Pd2Pt3 (R-3m) by EAM (force field) → K_0 270 GPa
AgCsO (I4/mmm) by HSE06@PBE → calculated band gap 3.0 eV
PdSe (P63/mmc), +1% uniaxial strain along [0001] by DFT-PBEsol → atomic volume 18 Å³ per atom [experiment: unstrained PdSe (P42/mbc): volume = 19.50 Å³/atom (153 K, diffraction)]
rutile PtO2 (P42/mnm) by DFT-PBE (remark: doubtful: it includes the strain energy of another functional's geometry) → formation energy from the elements -0.4 eV/atom [experiment: PtO2 (phase not stated): formation enthalpy = -133.98 kJ/mol (298 K)]
C3HfTa2 (P-3m1) by MACE-MPA-0 (machine-learned potential) → formation energy from the elements -0.8 eV/atom
CMoNNb (P3m1) by WC → mean density of states in a window of roughly ±0.2 eV centred on E_F 0.310 states/eV per atom, average v_F 3.339 10⁵ m/s
MnPt2Se3 (P-3m1) by PET-OMat-S (machine-learned potential) → atomic volume 20 Å³ per atom
hexagonal GaN by DFT-PBEsol → shear modulus (VRH average) 106.9 GPa, VRH Young's modulus 270.6 GPa, C11 350.2 GPa, C12 134.8 GPa, C13 95.56 GPa [experiment: shear modulus = 121 GPa (wurtzite, single crystal, indentation), Young's modulus = 323 GPa (single crystal, 298 K), C11 = 390 GPa (single crystal, 300 K), C12 = 145 GPa (wurtzite), C13 = 106 GPa (wurtzite, single crystal, bulk)]
AgBiCuSn (P3m1) by PET-OMat-S (machine-learned potential) → K_0 55 GPa
SrAl2Ag (P4/mmm) by DFT-PBEsol → atomic volume 21 Å³ per atom
WNi2Al (Fm-3m) by DFT-PBE (remark: without LO-TO splitting) → top zone-centre optical mode 296 cm^-1
Ag2AuAsCl6 (Fm-3m) by WC (remark: doubtful: it includes the strain energy of another functional's geometry) → formation energy from the elements -0.2 eV/atom
3R-S2W, -3.6% biaxial strain parallel to (0001), zero out-of-plane strain by DFT (LDA) → calculated min. direct gap 2.062 eV [experiment: unstrained S2W (3R, R3m): smallest direct gap = 2.06 eV (77 K, A exciton transition energy, exciton binding not added)]
Fe3Au3O8 (R32) by AM05 → calculated band gap 0.0 eV
HgPb (P-6m2) by PBE+D3(BJ)+SOC → atomic volume 27 Å³ per atom
Br5Na2Rb3 (I4/mmm) by PET-MAD-S 1.6 (machine-learned potential) (remark: without LO-TO splitting) → top zone-centre optical mode 157 cm^-1
TiTaNbN3 (Pmm2) by PET-MAD-S 1.6 (machine-learned potential) → formation energy from the elements -1.5 eV/atom
RuRh (R-3m), -1.5% biaxial strain in the (11-20) plane by revTPSS → calculated band gap 0.0 eV
Ge4SnTe5 (Cm), +1.2% biaxial strain parallel to (001) by DFT-PBE → atomic volume 29 Å³ per atom
LiTiPO5 (Pnma) by DFT (LDA) → calculated min. direct gap 3.358 eV
Ge3N8Si3 (R3) by PET-OMat-S+D3(BJ) (machine-learned potential) → C44 107.2 GPa, Poisson's ratio (Voigt–Reuss–Hill average) 0.271, empirically predicted hardness H_V 18.33 GPa, polycrystalline longitudinal elastic wave velocity v_l 9.075 km s⁻¹, v_t (polycrystal) 5.089 km s⁻¹, Debye temperature Θ_D from the average sound velocity 770.5 K
beta-Bi2Pd by DFT (LDA) → mean density of states in a window of roughly ±0.2 eV centred on E_F 0.410 states/eV per atom, average v_F 8.992 10⁵ m/s
SiSn (Pmma), -0.8% biaxial strain parallel to (001) by DFT (LDA) (remark: without LO-TO splitting) → top zone-centre optical mode 422 cm^-1
Heusler Ni2MnSn (Fm-3m) by DFT-PBEsol → magnetic moment per atom 1.0 Bohr magnetons per atom [experiment: saturation moment per atom = 1.01 μB (L21)]